Crystal	Space group	System	Method	Remark	Result	lab value
zirconium nitride chloride	R-3m	under an applied pressure of 6 GPa	PET-OMat-S+D3(BJ) (machine-learned potential)	-	mean κ_lat (T = 300 K) 15.69 W/(m K); κ_L perpendicular to c at room temperature 21.09 W/(m K); lattice thermal conductivity parallel to c (300 K) 4.895 W/(m K); isotropic average of the lattice thermal conductivity tensor at room temperature in the absence of isotopic disorder 16.87 W/(m K)	-
CdHgS2	Cm	-	PBEsol	-	Voigt–Reuss–Hill shear modulus 16.47 GPa; E_Hill 45.30 GPa; ω_max(Γ) of the simulation cell 292.5 cm⁻¹; E_mix (ref. CdS and HgS, both P63mc) 2.907 meV per atom; ν (Hill average) 0.376; aggregate compressional wave velocity V_P 3.644 km s⁻¹	-
Ba1 Br1 N1 Sr1	P2/m	-	PBEsol	-	average volume per atom 26.2 Å³/atom	-
rock-salt lithium chloride	-	-	PBEsol	-	lattice parameter a 5.073 Å; mass density 2.157 g/cm3; average distance from each atom to its closest neighbor 2.536 Å; smallest first-neighbour distance of lithium 2.536 Å; largest Li–ligand distance in the first coordination shell 2.536 Å	a = 5.14 Å (298 K), density 2.07 g/cm³ (theoretical density)
Co1 P1 Zr1	F-43m	-	PBEsol	-	static relative permittivity 26.3	-
zinc-blende boron nitride	-	biaxial ε_∥ = +1%, (111) plane	PBE	-	calculated lowest direct bandgap 8.526 eV	BN (hexagonal (layered), P63/mmc): smallest direct gap 6.42 eV (film, 300 K, photocurrent excitation spectroscopy)
rhombohedral LaAlO3	R-3c	at 12 GPa	r²SCAN	-	lattice parameter a 5.267 Å; c lattice constant 12.88 Å; mass density 6.886 g/cm3; average distance from each atom to its closest neighbor 1.998 Å; smallest first-neighbour distance of aluminum 1.864 Å; largest Al–ligand distance in the first coordination shell 1.864 Å	LaAlO3 (pseudo-cubic perovskite, R-3c) at ambient pressure: a = 3.79 Å (single crystal, pseudo-cubic lattice parameter); LaAlO3 (pseudocubic perovskite, R-3c) at ambient pressure: density 6.51 g/cm³ (single crystal, 298 K)
zinc selenide	-	-	r²SCAN	-	calculated lowest direct bandgap 1.869 eV	band gap 2.8 eV (bulk)
C1 Mo1 Si1 W1	P3m1	-	PBEsol	-	min. optical phonon freq. at Γ (imag. as negative) 169.2 cm⁻¹; ab-plane electron-phonon resistivity at room temperature 26.64 uOhm cm; e-ph resistivity at room temperature (I ∥ c) 13.70 uOhm cm; electron-phonon coupling strength λ 0.312; electron mean free path at room temperature 8.006 nm	-
indium nitride	-	biaxial ε_∥ = -1.5%, (0001) plane	PBEsol on HSE06 bands+SOC	-	orientation-averaged electron mobility at room temperature 4183 cm²/(V s); mean μ_e in the strained plane at room temperature 3863 cm²/(V s); electron mobility μ_e normal to the strain plane at room temperature 4822 cm²/(V s); μ_p at room temperature (isotropic average) 61.77 cm²/(V s); μ_h (strain-plane average, 300 K) 67.54 cm²/(V s); hole mobility μ_⊥ at room temperature (perpendicular to the strain plane) 50.22 cm²/(V s)	InN (wurtzite, P63mc): electron mobility 3200 cm²/(V s) (298 K, low doping); unstrained InN (wurtzite, P63mc): hole mobility 30 cm²/(V s) (300 K)
Al3 Co1 Cu1	P3m1	-	PBEsol	without LO-TO splitting	top zone-centre optical mode 387 cm⁻¹	-
Au1 Ge1 La1	P63mc	-0.8% axial strain in the [0001] direction	r²SCAN	-	calculated VBM–CBM gap 0.00 eV	-
Ru3Rh	Pm-3m	-	PBEsol	-	calculated VBM–CBM gap 0.00 eV	-
tetra-auricupride (AuCu)	-	-	PBEsol	-	ΔH_f -0.06 eV per atom	formation enthalpy -18 kJ/mol (at 320 K, by liquid tin solution calorimetry)
Al1 Ga1 O3	R3m	-	r2SCAN+D3(BJ)	-	hole effective mass (harmonic mean over directions) 0.903 m₀	-
NaCl-type scandium arsenide	-	under an applied pressure of 2 GPa	PBE	-	electronic DOS in a window of about ±0.2 eV centered on the Fermi energy 0.137 states/eV per atom; Drude plasma energy ħω_p averaged over directions 2.995 eV; (ρλ)_avg over directions 39.86 10⁻¹⁶ Ω m²	-
A15 V3Co	-	-	LDA	doubtful	electronic DOS in a window of about ±0.2 eV centered on the Fermi energy 0.779 states/eV per atom	-
Al2 Ta3 W3	R32	-	PET-OMAD-S (machine-learned potential)	-	elastic tensor component C44 110.6 GPa; ν (Hill average) 0.305; aggregate compressional wave velocity V_P 4.705 km s⁻¹; polycrystalline transverse sound velocity 2.493 km s⁻¹; θ_D^el 328.7 K	-
In1 Na1 S2	R-3m	-	PBEsol	-	elastic tensor component C44 27.23 GPa; ν (Hill average) 0.249; aggregate compressional wave velocity V_P 4.787 km s⁻¹; polycrystalline transverse sound velocity 2.766 km s⁻¹; θ_D^el 332.8 K	-
Na	Im-3m	-	PBEsol	-	incompressibility 8 GPa	bulk modulus 6.3 GPa (299 K, direct isothermal compression)
F6 K2 Mg1 Zn1	Fm-3m	-	PBEsol	doubtful	hole effective mass (harmonic mean over directions) 4.517 m₀	-
half-Heusler VFeSb	-	under an applied pressure of 8 GPa	BLYP	-	average volume per atom 16.0 Å³/atom	-
Cd2 Sb2 Sr1	P-3m1	-	MS2	-	calculated VBM–CBM gap 0.15 eV	-
gallium arsenide	-	shear strain of +1.5% between the [110] and [001] directions	PBE+D3(BJ)	-	calculated VBM–CBM gap 0.36 eV	unstrained GaAs (F-43m): band gap 1.4 eV (300 K)